Computed values

Crystal, Space group, observed, Theory, Result
orthorhombic Hf₂CoNi, "Amm2, no. 38", -, DFT-r2SCAN, bulk modulus K 157 GPa
triclinic C₅H₁₂CuN₂O₄, "P1̄, no. 2", -, r2SCAN+rVV10, bulk modulus K 17 GPa
cubic Zr₃Zn₃C, "Fd3̄m, no. 227", -, DFT-r2SCAN, free-carrier plasma frequency 1.62 eV; Fermi velocity vF (rms) 1.43 ×10⁵ m/s; resistivity–mean free path product (ρλ) 30.5 ×10⁻¹⁶ Ω m²
triclinic CsK₂Fe₃(P₂O₇)₂Cl, "P1̄, no. 2", -, r2SCAN+U, ΔHf -2.34 eV/atom
cubic ZnTi₂Se₄, "Fd3̄m, no. 227", -, DFT-r2SCAN, η of the EFG at Se 0.00
Ti4Mo, I4/m, -, DFT-r2SCAN, Ti 3d PDOS per atom integrated over occupied states 2.9; centre of gravity of the occupied Ti 3d states with respect to the Fermi energy -1.18 eV; Mo 4d PDOS per atom integrated over occupied states 5.6; centre of gravity of the occupied Mo 4d states with respect to the Fermi energy -1.74 eV
hexagonal Sr₂LaSi₆, "P6/mmm, no. 191", -, DFT-r2SCAN, unscreened plasma energy of the conduction electrons 4.95 eV; minimum unscreened ħω_p over polarizations 3.09 eV; ħω of the lowest plasmon 13.79 eV; quasi-static Q_LSPR (−ε1/ε2) at 633 nm 1.6; total solar absorptance of an opaque surface 35 %; visible light transmittance of a 10 nm film 55 %
tetragonal La₆CoCl₁₁, "P4₂/n, no. 86", -, r2SCAN+rVV10, ⟨V_Bader⟩(La) 22.5 Å³; ⟨V_Bader⟩(Co) 26.9 Å³; ⟨V_Bader⟩(Cl) 27.3 Å³
Sr2Pd6ZnB, R-3m, -, DFT-r2SCAN, EFG Vzz (B) -0.27 ×10²¹ V/m²; η of the EFG at B 0.00; absolute value of the nuclear quadrupole coupling constant of boron 0.262 MHz; highest NQR transition frequency for B 0.131 MHz
orthorhombic YAlGe, "Cmcm, no. 63", volume 20.31 Å³/atom (diffraction), DFT-r2SCAN, average volume per atom 20.3 Å³/atom
orthorhombic YGa₄Al, "Pmma, no. 51", -, DFT-r2SCAN, unscreened plasma energy of the conduction electrons 5.51 eV; minimum unscreened ħω_p over polarizations 5.28 eV; ħω of the lowest plasmon 14.27 eV; quasi-static Q_LSPR (−ε1/ε2) at 633 nm 0.66; total solar absorptance of an opaque surface 23 %; visible light transmittance of a 10 nm film 10 %
BaCaTiF7, P21/c, -, r2SCAN+U, average volume per atom 14.5 Å³/atom
triclinic As₂OS₂, "P1̄, no. 2", -, r2SCAN+rVV10, hydrostatic pressure coefficient of the energy gap -54.4 meV/GPa; theoretical dE_g/d ln V 1.07 eV; theoretical direct-gap volume deformation potential aV 1.07 eV; incompressibility K 19.6 GPa
orthorhombic Hf₂AlSi, "Amm2, no. 38", -, DFT-r2SCAN, DOS at EF 0.47 per eV per atom
tetragonal CaCuRhF₆, "P4₂nm, no. 102", -, DFT-r2SCAN, stiffness coefficient c11 95.1 GPa; stiffness coefficient c12 79.3 GPa; stiffness coefficient c13 76.7 GPa; stiffness coefficient c33 143 GPa; stiffness coefficient c44 15.3 GPa; stiffness coefficient c66 50.8 GPa
rhombohedral GeSb₂Se₄, "R3m, no. 160", -, r2SCAN+rVV10, theoretical direct-gap volume deformation potential aV 0.05 eV; incompressibility K 31.5 GPa
orthorhombic Sr₂ZnZrS₅, "Cmc2₁, no. 36", -, r2SCAN+SOC, hole-band spin splitting 0.00 meV; linear spin-splitting coefficient for holes 0.05 eV Å; spin splitting ΔCB 0.00 meV
Ti2VPd9, P4/mmm, -, DFT-r2SCAN, first-neighbor distance r(Ti–Pd) 2.72 Å; shortest Pd–Pd bond length 2.74 Å; first-neighbor distance r(V–Pd) 2.75 Å
A15 Nb₃Os, -, -, DFT-r2SCAN, ⟨V_Bader⟩(Nb) 14.8 Å³; ⟨V_Bader⟩(Os) 23.8 Å³
cubic LiRhH₃, "Pm3̄m, no. 221", -, DFT-r2SCAN, average volume per atom 7.8 Å³/atom
monoclinic CdV₂O₆, "C2/m, no. 12", volume 12.01 Å³/atom (diffraction), DFT-r2SCAN, average volume per atom 13.6 Å³/atom
Nb3Ni2, I4/mmm, -, DFT-r2SCAN, Im ε_inter at ħω = 3 eV 25; Im ε_inter at ħω = 5 eV 13
Pd5Au6Zn, Immm, -, DFT-r2SCAN, orbital-resolved DOS at EF for Pd 4d (eV⁻¹ per Pd atom) 0.29; orbital-resolved DOS at EF for Au 5d (eV⁻¹ per Au atom) 0.11; orbital-resolved DOS at EF for Zn 3d (eV⁻¹ per Zn atom) 0.003
hexagonal ZrRh₃Ge₂, "P6₃/mmc, no. 194", -, DFT-r2SCAN, ΔHf -0.81 eV/atom